| Compound | Space group | System | Functional | Remark | Result | expt. |
|---|---|---|---|---|---|---|
| RbScGeBr6 | P312 | (11-20) slab, 14.0 Å film | LDA | - | EA 4.03 eV | - |
| HfWSi | Pnma | neutral Si-site vacancy, 24-atom cell, from the pure elements | PBEsol | - | formation energy 3.95 eV | - |
| Sr2In2O5 | - | (100)-oriented film, about 14 Å thick (on the ordered crystal's own axes) | TASK | - | ionization energy 3.73 eV | - |
| V15Co | Cmmm | neutral vanadium-site vacancy (site 4 of 7), 32-atom cell, Co-rich | SOGGA | doubtful: it includes the strain energy of another functional's geometry | formation energy 3.18 eV | - |
| Sr2CuCrO3S | P4/nmm | (100) slab, 9.7 Å film | PBEsol | - | net magnetization 0.38 Bohr magnetons per atom | - |
| NbPdGa | I4mm | (110) slab, 12.3 Å film | PET-MAD-S 1.6 (machine-learned potential) | - | surface energy σ 1.89 J/m^2 | - |
| Co2CuAg3Al4 | Amm2 | - | PBEsol | doubtful: the cell and its end members may not have kept one structure | formation energy referenced to the I4/mmm phases of CoCu2Al2 and CoAg2Al2 14.68 meV atom⁻¹ | - |
| Ni3Sn7 | Im-3m | - | r2SCAN | doubtful | N(E) within ~0.4 eV of E_F 0.483 states/eV per atom | - |
| NiMoO4 | Cmcm | (110) surface, 4.7 Å film | HISS | - | maximum atom-resolved spin moment 1.748 μ_B | - |
| NbWCrN3 | Cm | neutral Cr-on-Nb antisite, 24-atom cell, from the pure elements | PBEsol | - | formation energy 1.46 eV | - |
| CoMn2TiO6 | R3 | Cd substitutional on Mn (site 1 of 2), 1 in 8 | PBEsol | - | substitution energy E_sub 2.08 eV | - |
| V3Cr2Al2 | R-3m | (10-11) slab, 14.3 Å film | PBEsol | doubtful | N(E) within ~0.2 eV of E_F 0.942 states/eV per atom; spin polarisation in the vicinity of the Fermi level 13.81 %; maximum atom-resolved spin moment 2.649 μ_B | - |
| TiW2 | I4/mmm | (001) slab, 9.5 Å film | MVS | - | N(E) within ~0.2 eV of E_F 1.349 states/eV per atom | - |
| TaNb3As2P2 | C2 | neutral As-site vacancy (site 1 of 2), 32-atom cell, from the pure elements | rev-vdW-DF2 | doubtful: it includes the strain energy of another functional's geometry | formation energy 3.93 eV | - |
| tin sesquiselenide | P-3m1 | isolated sheet, 1 layer | MS0 | - | E_vac − E_F 4.99 eV | - |
| cobalt diselenide | Fd-3m | (001) slab, 11.9 Å film | v2-sregTM | - | N(E) within ~0.2 eV of E_F 0.674 states/eV per atom | - |
| Al5NP3As | Imm2 | - | PBEsol | - | directionally averaged hole effective mass (harmonic mean) 0.383 m_0; isotropic shear modulus μ (Hill approximation) 48.68 GPa; Hill-averaged Young's modulus 124.8 GPa; Poisson's ratio (Hill) 0.281; hardness (Vickers, empirical estimate) 7.351 GPa | - |
| VRhSb | F-43m | (110) slab, 4.2 Å film | HSE06 | doubtful: it includes the strain energy of another functional's geometry | surface energy σ 1.19 J/m^2 | - |
| SrAuZnSi2 | I-4m2 | (100) surface, 8.5 Å film | PBEsol | - | surface energy σ 1.03 J/m^2 | - |
| Pd2NiTe4 | C2/m | (110) slab, 7.6 Å film | BLYP | - | N(E) within ~0.2 eV of E_F 0.485 states/eV per atom | - |
| LaPt2Ni3 | P6/mmm | - | PBEsol | - | N(E) within ~0.4 eV of E_F 1.038 states/eV per atom; spin polarisation in the vicinity of the Fermi level -15.18 %; isotropic shear modulus μ (Hill approximation) 70.23 GPa; Hill-averaged Young's modulus 185.3 GPa; maximum atom-resolved spin moment 0.259 μ_B; Poisson's ratio (Hill) 0.319 | - |
| ScRuSi | P-62m | (10-10) surface, 5.9 Å film | HSE06 | - | calculated band-gap energy 0.00 eV | bulk ScRuSi (Pnma): band gap 0 eV (a metal, no gap) |
| Au8In | C2/m | - | HSE06 | - | N(E) within ~0.4 eV of E_F 0.232 states/eV per atom | - |
| CuZn2GaSe4 | R3m | - | SOGGA11 | - | N(E) within ~0.4 eV of E_F 0.200 states/eV per atom | - |
| GaAlBAs2P | C2 | - | PET-OMAD-S (machine-learned potential) | - | isotropic shear modulus μ (Hill approximation) 48.29 GPa; Hill-averaged Young's modulus 122.5 GPa; maximum zone-centre vibrational frequency of the computational cell 611.8 cm^-1; formation energy referenced to the Imm2 phases of GaAlBP3 and GaAlBAs3 5.310 meV atom⁻¹; Poisson's ratio (Hill) 0.269; hardness (Vickers, empirical estimate) 7.292 GPa | - |
| Mg2ZrAgAuGa2 | P2/m | - | LAK | doubtful: it includes the strain energy of another functional's geometry | formation enthalpy -0.28 eV atom⁻¹ | - |
| Mn4Si3Ge | R3 | - | HSE06 | doubtful: it includes the strain energy of another functional's geometry | formation energy referenced to the P213 phases of MnSi and MnGe 31.32 meV atom⁻¹ | - |
| Ge6SnSe8 | R-3 | isolated sheet, 1 layer | rVV10 | - | formation enthalpy -0.09 eV atom⁻¹ | - |
| Ge9C | R3m | - | HSE06 | doubtful: it includes the strain energy of another functional's geometry | formation enthalpy 0.30 eV atom⁻¹ | - |
| Y5Co2Pt | Fmmm | Zn substituting for Co, 1 in 8 | HSE06 | - | N(E) within ~0.4 eV of E_F 0.593 states/eV per atom | - |
| NbW4 | C2/m | (100) slab, 19.4 Å film | r²SCAN+SOC | - | N(E) within ~0.2 eV of E_F 0.484 states/eV per atom | - |
| FeAu4Zn3 | P4/mmm | - | WC | - | N(E) within ~0.4 eV of E_F 0.453 states/eV per atom; spin polarisation in the vicinity of the Fermi level -40.56 %; maximum atom-resolved spin moment 2.990 μ_B | - |